Calculated properties

TiMnRh2 (space group No. 123), neutral Rh antisite on the Mn site, 32-atom supercell; GGA-PBEsol; mean density of states in a window of roughly ±0.4 eV centred on E_F: 0.658 states/eV per atom; near-E_F spin polarization: 20.12 %; total spin magnetic moment of the cell: 32.86 Bohr magnetons; largest single-site spin moment (m_max): 3.800 Bohr magnetons
Mn2FePtNiPd7 (space group Cm); PET-OMat-S (machine-learned potential); speed of sound (shear waves, polycrystal): 2.385 km/s; Debye temperature (elastic): 325.4 K
Hf2WIrO8 (space group No. 35), neutral vacancy on the Hf sublattice (site 2 of 2), 24-atom supercell; optPBE-vdW; mean density of states in a window of roughly ±0.4 eV centred on E_F: 0.425 states/eV per atom
IrSbS (space group No. 29); PET-OMAD-S (machine-learned potential); atomic volume: 18.3 Å³ per atom; vs observed: volume 18.23 Å³/atom (diffraction)
Sc3Ru2NiSn3, (10-10) slab, thickness: approx. 13 Å, indexing: ordered cell; GGA-PBEsol; mean density of states in a window of roughly ±0.2 eV centred on E_F: 0.821 states/eV per atom
Fe5As (space group No. 65); HSE12s; calculated E_g: 0.00 eV
anticotunnite lithium oxide; r²SCAN; unit-cell edge length a: 5.054 angstrom; unit cell dimension b: 3.085 angstrom; unit-cell parameter c: 5.820 angstrom
Cd4Zn4S7Se (space group P3m1), Cu substituting for Zn (site 3 of 4), 1 in 12; r²SCAN (remark: doubtful: the moment doesn't fit the electron count, so bands are partly filled on this k-mesh); total spin magnetic moment of the cell: 0.770 Bohr magnetons; largest single-site spin moment (m_max): 0.359 Bohr magnetons
Ir2AuSi2(101) slab (space group No. 139), film thickness 6.9 Å; r2SCAN+SOC; work function φ: 4.55 eV
CaNiF6 (space group No. 148), O substitutional on F, site fraction 1/24; GGA-PBEsol; substitutional energy: 3.01 eV
MoCuAl4 (space group I4/mmm), neutral Mo vacancy, 24-atom cell; GGA-PBEsol; mean density of states in a window of roughly ±0.4 eV centred on E_F: 0.362 states/eV per atom
SrMgAg2Zn2 (space group P-3m1); OFR2; mean density of states in a window of roughly ±0.2 eV centred on E_F: 0.417 states/eV per atom